We ran r2SCAN+rVV10 on Ba2ZnSb2 (Ibam) and found that its energy of formation is -1.07 eV/atom.

We ran r2SCAN meta-GGA on CoTi3V4S14 (P3) and found that its energy of formation is -1.21 eV/atom.

We ran r2SCAN+rVV10 on Li2MgB4C4 (C2/m) and found that its energy of formation is -0.34 eV/atom.

We ran r2SCAN meta-GGA on LiMgOF (P4/nmm) and found that its energy of formation is -3.04 eV/atom.

When verneite (Na2Ca3Al2F14) is calculated with r2SCAN meta-GGA, the energy of formation is -3.89 eV/atom.

When LiInAlSbN4 (Pc) is calculated with r2SCAN+rVV10, the energy of formation is -0.51 eV/atom.

We ran r2SCAN meta-GGA on Sr15Co2Sc2Ti6O35 (P-1) and found that its energy of formation is -3.10 eV/atom.

When ordered WTe0.5Se1.5 (P-6m2) is calculated with r2SCAN+rVV10, the energy of formation is -0.45 eV/atom.

When SnV16S24 (P-1) is calculated with r2SCAN meta-GGA, the energy of formation is -1.21 eV/atom.

We ran r2SCAN meta-GGA on RhIr8HgAl8 (P4/nmm) and found that its energy of formation is -0.92 eV/atom.

When Mg7MoSn8Sb16 (P-4) is calculated with r2SCAN+rVV10, the energy of formation is -0.09 eV/atom.

We ran r2SCAN meta-GGA on Ba4CaO4 (I4/m) and found that its energy of formation is -2.40 eV/atom.

When CsBiO3 (R-3) is calculated with r2SCAN meta-GGA, the energy of formation is -1.24 eV/atom.

When Rb2HgH4 (P21/m) is calculated with r2SCAN meta-GGA, the energy of formation is -0.16 eV/atom.

We ran r2SCAN meta-GGA on ThRuGaH2 (P63/mmc) and found that its energy of formation is -0.58 eV/atom.

When La3Cu2Sb4 (I-42d) is calculated with r2SCAN meta-GGA, the energy of formation is -1.02 eV/atom.

We ran DFT (PBEsol) on Ta4W4PtC4N3 (P-6m2) and found that its energy of formation is -0.66 eV/atom.

When Sr3InN3 (P63/m) is calculated with r2SCANh, the energy of formation is -0.57 eV/atom.

When Li3Cd2SbO6 (C2/m) is calculated with r2SCAN meta-GGA, the energy of formation is -1.74 eV/atom.

When V3W13SnAs (P4mm) is calculated with r2SCAN meta-GGA, the energy of formation is 0.01 eV/atom.

When LiBaAgSnS4 (I-4) is calculated with r2SCAN meta-GGA, the energy of formation is -1.19 eV/atom.

We ran r2SCAN meta-GGA on NaGdRu3Si2As (P4/nmm) and found that its energy of formation is -0.77 eV/atom.

When AgGe3Te4 (Pm) is calculated with r2SCAN+rVV10, the energy of formation is -0.04 eV/atom.

We ran r2SCAN meta-GGA on Ni16GaSi31 (I-43m) and found that its energy of formation is -0.36 eV/atom.

We ran r2SCAN meta-GGA on Ni2CuAl3 (P-3m1) and found that its energy of formation is -0.54 eV/atom.

We ran r2SCAN meta-GGA on BaTa2O3(PO4)2 (R32) and found that its energy of formation is -2.96 eV/atom.

When FeCo2NiPt2 (Cmmm) is calculated with r2SCAN meta-GGA, the energy of formation is -0.17 eV/atom.

We ran r2SCAN meta-GGA on Hf5As4 (C2/m) and found that its energy of formation is -0.85 eV/atom.

As measured, GaSe (P-6m2) has a formation enthalpy of -159 kJ/mol (298 K). When γ-GaSe (R3m) is calculated with r2SCAN+rVV10, the energy of formation is -0.67 eV/atom.

When BeGa2N2 (P3m1) is calculated with r2SCAN meta-GGA, the energy of formation is -0.49 eV/atom.

We ran r2SCAN+rVV10 on Sn5Sb2Te2 (P-3m1) and found that its energy of formation is -0.12 eV/atom.

When In2Ti4N3 (P-3m1) is calculated with r2SCAN meta-GGA, the energy of formation is -1.36 eV/atom.